DFT results

ordered Sn0.5Ge0.5O2 (space group P-421m, tetragonal), (100) face, 9.2 Å thin film / HSE06@PBE / theoretical VBM–CBM gap 3.34 eV
Pt2Mo-type VNi2 (space group Immm), (010) surface, 3.5 Å film / DFT-PBEsol / electronic density of states near the Fermi level (within about 0.2 eV) 2.193 states/eV per atom
body-centered cubic potassium metal, (111) face, 13.6 Å thin film / MACE-MPA-0 (machine-learned potential) / γ_surf 0.08 J m-2; vs measured: K (bcc, Im-3m): mean surface energy 0.149 J/m²
niobium diselenide (space group P63/mmc, hexagonal), two-dimensional structure, 1 layer thick / DFT-r2SCAN / electronic density of states near the Fermi level (within about 0.2 eV) 0.856 states/eV per atom
elemental silver, film with its surfaces parallel to the (0001) planes, approx. thickness 14 Å, Ni instead of the outermost Ag / PW91 / electronic density of states near the Fermi level (within about 0.2 eV) 1.182 states/eV per atom / spin polarisation in the vicinity of the Fermi level -71.52 %
OsO3 (space group Pm-3m), N substituting for O, 1 in 24 / DFT-PBEsol (remark: doubtful: it includes the strain energy of another functional's geometry) / ΔE_sub 2.50 eV
Zr2TiSnN4Cl4 (space group Fmm2, orthorhombic), two-dimensional structure, 3-layer / DFT-HSE06 (remark: doubtful) / VBM depth below vacuum 7.29 eV
spinel cadmium gallate (space group Fd-3m, cubic), neutral Ga monovacancy (V_Ga), 28-atom supercell / DFT-PBEsol / average outward displacement of the defect's nearest neighbors 0.242 Å / maximum host-atom displacement 0.280 Å
rh-indium(III) oxide, (0001) face, 14.5 Å thin film / HSE06@PBE / theoretical VBM–CBM gap 2.68 eV; vs measured: bulk In2O3 (corundum type, R-3c): band gap 3.0 eV (approximate)
vacancy-ordered double perovskite cesium tin(IV) chloride, (110) face, 7.3 Å thin film / DFT-r2SCAN / γ_surf 0.12 J m-2
Ag2NiSn (space group P4/nmm, tetragonal) / DFT-PBE / electronic density of states near the Fermi level (within about 0.2 eV) 0.453 states/eV per atom
SnSSe (space group C2/m) / PET-MAD-S 1.6+D3(BJ) (machine-learned potential) / mean atomic volume 24.6 Å3/atom
CaCdF4 (space group P4/mmm, tetragonal) / PET-OMat-S (machine-learned potential) / mean atomic volume 13.9 Å3/atom
Nb4PBr (space group P4mm), (110) surface, 7.1 Å film / DFT-PBE / electronic density of states near the Fermi level (within about 0.2 eV) 0.672 states/eV per atom
ordered Hf0.5Ti0.5O2 (space group Pc, monoclinic), (010) face, 4.7 Å thin film / DFT-PBE / VBM depth below vacuum 7.81 eV
ScAg2 (space group I4/mmm, tetragonal) / DFT-r2SCAN / electronic density of states near the Fermi level (within about 0.2 eV) 0.383 states/eV per atom / average electron speed at the Fermi level 5.389 10⁵ m/s
C15 TiCo2 (space group Fd-3m, cubic), Pd substitutional on Co (Pd_Co), 1-in-16 replacement / SevenNet-l3i5 (machine-learned potential) / ΔE_sub 0.35 eV
K2AgTaS4 (space group Fddd) / DFT-PBE / ΔEf -1.04 eV/atom
MgZn2O3 (space group Ama2) / DFT-PBE / mean interatomic distance between zinc and its 4 nearest neighbouring atoms 2.004 Å
CaMnSi (space group P4/nmm) / DFT-PBE / mean atomic volume 20.0 Å3/atom; vs measured: volume 20.81 Å³/atom (diffraction)
ordered Sn0.5Si0.5O2 (space group Cmmm, orthorhombic), B substitutional on Si (B_Si), 1-in-4 replacement / DFT-PBEsol / ΔE_sub 4.43 eV
sodium lanthanum oxide, film with its surfaces parallel to the (110) planes, approx. thickness 8 Å, Lu instead of the outermost La / HSE06@PBE / theoretical VBM–CBM gap 3.55 eV
Ge2SSe (space group P21/m) / PW91 (remark: doubtful: it includes the strain energy of another functional's geometry) / ΔEf -0.25 eV/atom
antimony triselenide (space group Pnma, orthorhombic), two-dimensional structure, 1 layer thick / HSE06@PBE / theoretical Eg (direct) 1.386 eV; vs measured: bulk Sb2Se3 (orthorhombic, Pnma): smallest direct gap 1.17 eV (298 K)
CuAl4 (space group Immm, orthorhombic), (010) face, 7.7 Å thin film / PW91 / theoretical VBM–CBM gap 0.00 eV
ordered Zr0.5Ti0.5N (space group R-3m, rhombohedral), neutral B in an interstitial position (B_i), 28-atom supercell / optB86b-vdW / electronic density of states near the Fermi level (within about 0.4 eV) 0.371 states/eV per atom
epsilon-indium monoselenide, neutral O in an interstitial position (O_i), 32-atom supercell / PBE+D3(BJ) / maximum host-atom displacement 0.467 Å
MoRu (space group P-6m2, hexagonal), neutral Ru monovacancy (V_Ru), in-plane strain: +1.2% biaxial, plane: (0001), cell size: 36 atoms, μ_Mo at the Mo-rich limit / PET-OMat-S (machine-learned potential) / E_f 2.73 eV
Sn2CdSeTe2 (space group P21/m), (010) surface, 8.8 Å film / DFT (LDA) / VBM depth below vacuum 5.00 eV
Sr2HfRuO6 (space group C2/m, monoclinic), Ag substitutional on Sr (Ag_Sr), 1-in-8 replacement / DFT-PBE / electronic density of states near the Fermi level (within about 0.4 eV) 0.263 states/eV per atom / spin polarisation in the vicinity of the Fermi level -68.51 % / net spin magnetisation per cell 9 μ_B / largest atomic spin magnetic moment 1.187 μ_B
SbAs4P3 (space group R3m, rhombohedral) / SCAN (remark: doubtful: it includes the strain energy of another functional's geometry) / AsP–SbAs mixing energy (R3m endmembers as reference) 54.85 meV atom⁻¹
4H-tin(IV) sulfide, two-dimensional structure, 2-layer / DFT (LDA) / electron affinity 5.56 eV; vs measured: SnS2 (P-3m1): electron affinity 4.2 eV